DFT results

We ran LDA on In7AlP2As6 (Pm) (at 4 GPa) and found that its calculated smallest direct gap is 0.340 eV.
We ran PBE0@PBE on ordered Rb0.5Li0.5TaO3 (R32) (at 20 GPa) and found that its calculated smallest direct gap is 5.119 eV.
As measured, unstrained Zn2NCl (Pna21) has a band gap of 3.21 eV. We ran r²SCAN+rVV10 on Zn2NCl (R3m) (+1% biaxial strain in the (0001) plane) and found that its calculated smallest direct gap is 0.315 eV.
Measurements on GaP0.25As0.75 (alloy, F-43m) find a band gap of 1.72 eV (film, photoluminescence). We ran PBE0 on ordered GaP0.25As0.75 (Pc) (+3% biaxial strain in the (010) plane, other dimensions held) and found that its calculated smallest direct gap is 1.782 eV.
As measured, unstrained CdS (P63mc) has a band gap of 2.5 eV. When wurtzite CdS (P63mc) (+4.5% shear strain between [11-20] and [0001]) is calculated with r²SCAN, the calculated smallest direct gap is 1.568 eV.
In experiments on unstrained GaP (zincblende, F-43m), the smallest direct gap is 2.78 eV (300 K, at zone centre). When GaP (F-43m) (on the lattice of InP) is calculated with LDA (remark: doubtful: the gap is so narrow that the bands may be crossed or inverted), the calculated smallest direct gap is 0.130 eV.
When Pb2TiSnO6 (Pmm2) is calculated with HSE, the calculated smallest direct gap is 3.095 eV.
We ran HSE on ordered AlP0.5Sb0.5 (R3m) (at 6 GPa) and found that its calculated smallest direct gap is 1.258 eV.
When Sn2PtS3Se3 (Cm) (+2.4% biaxial strain in the (001) plane, other dimensions held) is calculated with r²SCAN+rVV10, the calculated smallest direct gap is 1.365 eV.
We ran WC on Zn3InGaO6 (R3m) and found that its calculated smallest direct gap is 1.095 eV.
When BiScO3 (Pnma) is calculated with HSE, the calculated smallest direct gap is 3.965 eV.
When Hf2ZrS5Se (P3m1) is calculated with HSE06@PBE, the calculated smallest direct gap is 2.182 eV.
As measured, unstrained PbS0.5Se0.5 (alloy, Fm-3m) has a band gap of 0.33 eV (300 K). We ran HSE on Pb2SSe (P4/nmm) (+0.75% biaxial strain in the (001) plane) and found that its calculated smallest direct gap is 0.896 eV.
Experiment gives unstrained HfSe2 (1T, P-3m1) a smallest direct gap of 2.02 eV (reflectivity). When CdI2-type HfSe2 (+1% biaxial strain in the (0001) plane) is calculated with LDA (remark: doubtful: the gap is so narrow that the bands may be crossed or inverted), the calculated smallest direct gap is 1.207 eV.
We ran PBE+rVV10L on NaNbSeS (P-6m2) (-2.25% uniaxial strain along [0001]) and found that its calculated smallest direct gap is 0.855 eV.
Experiment gives unstrained ZnS (2H, P63mc) a band gap of 3.91 eV (2 K, gap at Gamma). When wurtzite ZnS (P63mc) (+3% uniaxial strain along [1-100], other dimensions held) is calculated with HSE06@PBE, the calculated smallest direct gap is 3.027 eV.